## Ba2MgO3 (P-3m1)
MACE-MPA-0 (machine-learned potential) results
average volume per atom: 17.5 A^3/atom

## Mg3HfZr2Ni6 (Immm)
HISS results
average volume per atom: 14.8 A^3/atom

## F8SiSr2 (C2/m)
HSE06 results
average volume per atom: 14.4 A^3/atom

## fluorite-type Al2Cu
PBEsol results
average volume per atom: 15.7 A^3/atom
measured: Al2Cu (I4/mcm): volume = 14.96 Å³/atom (diffraction)

## ScTi7 (P-6m2)
LDA results
average volume per atom: 16.7 A^3/atom

## Ti3Pd3GeSi2 (P-62m)
PET-OMat-S (machine-learned potential) results
average volume per atom: 15.4 A^3/atom

## Pd5Sn (C2/m), biaxial ε_∥ = -3%, (010) plane
HSE06 results
average volume per atom: 15.3 A^3/atom

## VWZr (Imma)
PBEsol results
average volume per atom: 17.0 A^3/atom

## silicon ditelluride (Fdd2)
PET-OMat-S (machine-learned potential) results
average volume per atom: 40.8 A^3/atom

## ordered Ga0.25In0.75As (P2/m), P = 3 GPa
HSEsol results
average volume per atom: 20.8 A^3/atom

## AlLaNiPt (R3m)
LDA results
average volume per atom: 18.8 A^3/atom

## CCrHf (P3m1)
AM05 results
average volume per atom: 12.5 A^3/atom

## indium monosulfide (Pnnm), biaxial ε_∥ = -3%, (010) plane
LDA results
remark: doubtful: it relaxed to a cell whose proportions differ from the given one's by over 8%
average volume per atom: 21.3 A^3/atom
measured: unstrained InS (Pnnm): volume = 23.29 Å³/atom (diffraction)

## ordered Pt5Sn0.5Ge0.5 (P-1)
r²SCAN+SOC results
average volume per atom: 15.6 A^3/atom

## PdCu2Ag (P4/mmm)
PBEsol results
average volume per atom: 13.5 A^3/atom

## Ti2InP (P63/mmc)
PBEsol results
average volume per atom: 17.6 A^3/atom

## Cu2SiY (P63/mmc)
PET-MAD-S 1.6 (machine-learned potential) results
average volume per atom: 16.4 A^3/atom

## Ga2Si2Y (C2/m)
PBEsol results
remark: doubtful
average volume per atom: 18.5 A^3/atom

## ordered Ge0.5Si3.5C (R3m), P = 6 GPa
HSE06 results
average volume per atom: 15.5 A^3/atom

## Ag2BaGeS2Te2 (C2)
HISS+SOC results
average volume per atom: 28.5 A^3/atom

## AlAsHNa (P63mc)
WC results
average volume per atom: 18.7 A^3/atom

## D022-GaMn3
MACE-MPA-0 (machine-learned potential) results
average volume per atom: 12.6 A^3/atom

## TiRh3 (Pm-3m), -1.5% uniaxial strain along [001]
HSE06 results
average volume per atom: 13.7 A^3/atom
measured: unstrained TiRh3 (Pm-3m): volume = 13.96 Å³/atom (diffraction)

## V3C2N (Immm), +1% biaxial strain in the (001) plane
r²SCAN results
average volume per atom: 8.9 A^3/atom

## VRu (P4/nmm)
LDA results
average volume per atom: 13.0 A^3/atom
measured: VRu (Pm-3m): volume = 13.37 Å³/atom (diffraction)

## Al2N3Sc (P3m1)
PBEsol results
average volume per atom: 11.7 A^3/atom

## GaBrI2 (P-1), at 8 GPa
LDA results
average volume per atom: 26.1 A^3/atom

## BaBiO6Sb (P312)
MS-PBEl results
average volume per atom: 17.2 A^3/atom

## Cu4InLa (F-43m), biaxial ε_∥ = -2%, (001) plane
PBEsol results
average volume per atom: 15.9 A^3/atom

## Pd2Ti (Fmmm)
PBEsol results
average volume per atom: 14.9 A^3/atom

## Au3Cu2 (Immm)
PBEsol results
average volume per atom: 14.8 A^3/atom

## BiCa2P2Pb2SbSr2 (Cm)
r²SCAN+SOC results
average volume per atom: 32.6 A^3/atom